{"compound": "YAgTe2", "space_group": "#156", "method": "DFT-HSE06", "computed band gap [eV]": 1.7}
{"compound": "NaYO2 (sodium yttrium oxide)", "space_group": "#166", "method": "DFT-r2SCAN", "static permittivity that screens a point charge": 13.1}
{"compound": "LiScSb", "space_group": "F-43m", "method": "DFT-r2SCAN", "net magnetic moment [μB/atom]": 0.0}
{"compound": "PbAs2O6", "space_group": "#162", "method": "r2SCAN+rVV10, averaged at 300 K", "mean hole mass [mₑ]": 0.64}
{"compound": "Rb2SnO3 (rubidium stannate)", "space_group": "#63", "method": "DFT-r2SCAN", "volume [Å³/atom]": 19}
{"compound": "400 °C-annealed InAs with a GaAs content of 47% and magnesium doping of 10^19.9 cm⁻³ (growth conditions: 900 °C, anion share 0.65, 10^−1 bar hydrogen)", "method": "VASP (PBEsol with hybrid band edges)", "remark": "in holes, at the solubility limit", "log10 of the doping limit per cm³": 19.17}
{"compound": "crystal of ZnO grown under hydrogen at 10^0 bar, anion share 0.8 and a temperature of 1000 °C, with lithium doping of 10^15 per cm³", "method": "VASP (PBEsol)", "remark": "hydrogen from H2 or its compound with the anion, whichever gives it the lower chemical potential", "acceptor level [eV]": 0.234}
{"compound": "K2Pb2O3", "space_group": "#199", "method": "DFT-r2SCAN", "net magnetic moment [μB/atom]": 0.0}
{"compound": "hexagonal InGaO3", "space_group": "P63/mmc", "system": "(10-10) surface", "method": "r2SCAN+rVV10", "semilocal electron affinity [eV]": 4.38, "semilocal ionisation energy [eV]": 6.61}
{"compound": "silicon dimer functionalized with H3C– (left) and –NH2 (right) at a strain of +2%", "method": "Quantum ESPRESSO (PBE, equivalent core)", "Si 2p shift of the left atom [eV]": 0.25, "Si 2p shift of the right atom [eV]": 0.61}
{"compound": "CuAlTe2", "space_group": "P-4m2", "method": "HSE06+D3", "formation energy [eV/atom]": -0.4}
{"compound": "K2PdH6", "space_group": "#225", "system": "interstitial H", "method": "r2SCAN+rVV10, against HSE06's band edges", "interstitial hydrogen's donor level below the conduction-band bottom [eV]": 1.78, "defect's acceptor level, above the valence-band top [eV]": 3.62, "defect's deepest level, from the nearer band edge [eV]": 1.78}
{"compound": "Yb2MgSi2", "space_group": "#127", "system": "(310) face", "method": "r2SCAN+rVV10", "surface energy [J/m2]": 1.4}
{"compound": "Pd2B", "space_group": "#58", "method": "r2SCAN+rVV10", "volume [Å³/atom]": 13, "measured": "volume = 12.47 Å³/atom (diffraction)"}
{"compound": "Rh6Ir3Au", "space_group": "P4/mmm", "method": "DFT-PBEsol", "net magnetic moment [μB/atom]": 0.0}
{"compound": "AgS", "space_group": "#225", "method": "DFT-r2SCAN", "volume [Å³/atom]": 18}
{"compound": "LiLa2Ir3", "space_group": "#194", "method": "DFT-PBE", "formation energy [eV/atom]": -0.6}
{"compound": "PbSi2O5", "space_group": "#31", "method": "DFT-HSE06", "computed band gap [eV]": 5.3}
{"compound": "Sr2ZnN2", "space_group": "I4/mmm", "system": "C on N's site", "method": "r2SCAN+rVV10", "room-temperature width of the acceptor's emission band [eV]": 0.36, "defect's Huang-Rhys factor": 7.1}
{"compound": "Ni3S2 (trinickel disulfide)", "space_group": "#155", "method": "DFT-PBE", "density [g/cm³]": 5.91, "energy above competing phases [meV/atom]": -56, "cohesive energy [eV/atom]": 4.45, "states at Fermi level [per eV per atom]": 0.42, "measured": "density = 5.87 g/cm³, cohesive energy = 4.3 eV per atom"}
{"compound": "LaPt3Zn2", "space_group": "#191", "method": "DFT-r2SCAN", "density [g/cm³]": 13.17, "energy above competing phases [meV/atom]": -34, "cohesive energy [eV/atom]": 4.91, "states at Fermi level [per eV per atom]": 0.39}
{"compound": "KAcMo2O8", "space_group": "#82", "method": "DFT-r2SCAN", "density [g/cm³]": 5.23, "energy above competing phases [meV/atom]": -45, "cohesive energy [eV/atom]": 5.84}
{"compound": "CuRuTa2S4", "space_group": "#2", "method": "DFT-r2SCAN", "density [g/cm³]": 7.47, "energy above competing phases [meV/atom]": 137, "cohesive energy [eV/atom]": 5.56, "states at Fermi level [per eV per atom]": 0.31}
{"compound": "Ni2RhPt2", "space_group": "#83", "method": "DFT-r2SCAN", "largest atomic moment [μB]": 1.00, "magnetisation [T]": 0.62, "size of the spin polarisation at Fermi level [%]": 49, "lead of parallel spins over the best other order [meV per magnetic atom]": 34}